Computed values

Within PBEsol, the (001) surface of SrOsO3 (C2/m) (16.4 Å film) (remark: doubtful: the gap is so narrow that the bands may be crossed or inverted) is found to have a calculated direct gap Eg,dir of 0.103 eV. Within HSE06, a CuGa2AsTe2(100) slab (I-4m2) (10.4 Å thick) is found to have a calculated direct gap Eg,dir of 0.516 eV. Within r2SCAN, the (010) surface of Cd3ZnTe4 (Pmc21) (15.6 Å film) is found to have a calculated direct gap Eg,dir of 1.633 eV. Within GAM, PtOF2 (Pca21) is found to have a calculated direct gap Eg,dir of 0.671 eV. a ScAlTa2O8(100) slab (Cmmm) (9.7 Å thick) was studied in HSE06, where its calculated direct gap Eg,dir equals 1.585 eV. Within HSE12, an actinium oxybromide(100) slab (P4/nmm) (6.4 Å thick) is found to have a calculated direct gap Eg,dir of 4.640 eV. an In2GaAlTe4(100) slab (I-42m) (12.4 Å thick) was studied in HISS, where its calculated direct gap Eg,dir equals 0.723 eV. Within HSE12, a Cu2ZnSiO4(010) slab (C2/m) (5.6 Å thick) is found to have a calculated direct gap Eg,dir of 3.308 eV. Within HISS, a wolframite-type magnesium molybdate(110) slab (7.2 Å thick) is found to have a calculated direct gap Eg,dir of 5.233 eV. In the lab, bulk MgMoO4 (C2/m) shows a band gap of 4.97 eV (single crystal, optical absorption edge). Within HSEsol, a Mg2Zn3SSe4(010) slab (Cm) (4.0 Å thick) is found to have a calculated direct gap Eg,dir of 3.746 eV. a tellurium(IV) oxide(010) slab (Fdd2) (13.2 Å thick) was studied in PBEsol+D3(BJ), where its calculated direct gap Eg,dir equals 3.428 eV. In the lab, bulk TeO2 (alpha-TeO2 (paratellurite), P41212) shows a smallest direct gap of 3.79 eV (powder, diffuse reflectance spectroscopy). Within WC, a lead metastannate(100) slab (C2/m) (12.6 Å thick) is found to have a calculated direct gap Eg,dir of 2.168 eV. As measured, bulk PbSnO3 (Fd-3m) has a band gap of 2.8 eV (powder, UV-vis diffuse reflectance). a lutetium(III) phosphate(001) slab (I4_1/a) (13.7 Å thick) was studied in HISS, where its calculated direct gap Eg,dir equals 7.674 eV. In the lab, bulk LuPO4 (I41/amd) shows an optical gap of 8.6 eV (host exciton creation energy). Within r2SCAN+D3(BJ), a Li5CuO4(100) slab (P-1) (9.9 Å thick) is found to have a calculated direct gap Eg,dir of 1.450 eV. Within SG4, rubidium silver bismuth chloride (I4/m) is found to have a calculated direct gap Eg,dir of 2.872 eV. Within HSE06+D3(BJ), a 2D form of Ti2Pt3S5Se5 (Cm) (layer count 2) is found to have a calculated direct gap Eg,dir of 0.841 eV. Within N12, SnGe2Si2 (C2/m) (remark: doubtful: the gap is so narrow that the bands may be crossed or inverted) is found to have a calculated direct gap Eg,dir of 0.284 eV. Cs3F2Cl (P-3m1) was studied in HISS, where its calculated direct gap Eg,dir equals 6.938 eV. InGa2B2P5 (R3m) was studied in HSE06, where its calculated direct gap Eg,dir equals 0.860 eV. Within HSE06, the (11-20) surface of InBP2 (P3m1) (3.6 Å film) is found to have a calculated direct gap Eg,dir of 1.682 eV. Within PBEsol, AgZnVO4 (I-4) is found to have a calculated direct gap Eg,dir of 2.143 eV. Within HSE06, a MgCdZn3Te5(11-20) slab (R3m) (8.8 Å thick) is found to have a calculated direct gap Eg,dir of 2.668 eV. a SnSiO4(010) slab (Cmmm) (9.7 Å thick) was studied in HSE06@PBE, where its calculated direct gap Eg,dir equals 3.248 eV. a tetragonal hafnium(IV) oxide(101) slab (11.7 Å thick) was studied in LDA, where its calculated direct gap Eg,dir equals 4.178 eV. Experimentally, bulk HfO2 (phase not stated) has a smallest direct gap of 5.9 eV. Within r2SCAN, In3PAs2 (Imm2) is found to have a calculated direct gap Eg,dir of 0.370 eV. In the lab, In3PAs2 (alloy, F-43m) shows a band gap of 0.7 eV (0 K, transmission edge and photoluminescence). Within HISS, an Al3PAs2(100) slab (C2) (5.9 Å thick) is found to have a calculated direct gap Eg,dir of 1.264 eV. Within HSE06, a KCuTe(11-20) slab (P6_3/mmc) (6.6 Å thick) is found to have a calculated direct gap Eg,dir of 2.604 eV. Within HISS, a GaAl4N5(001) slab (Immm) (14.4 Å thick) is found to have a calculated direct gap Eg,dir of 2.933 eV. Within r2SCAN, the (11-20) surface of Cs2SiH6 (P-3m1) (11.5 Å film) is found to have a calculated direct gap Eg,dir of 2.434 eV. A sheet of RhPCl2 (P3m1) (1 layer) was studied in rVV10, where its calculated direct gap Eg,dir equals 2.126 eV. Within HSE12, a Ga3PAs2(110) slab (Cmc2_1) (11.6 Å thick) is found to have a calculated direct gap Eg,dir of 2.427 eV. The (11-20) surface of Hg2Zn3SeTe4 (R3m) (6.5 Å film) was studied in HSE06, where its calculated direct gap Eg,dir equals 1.905 eV.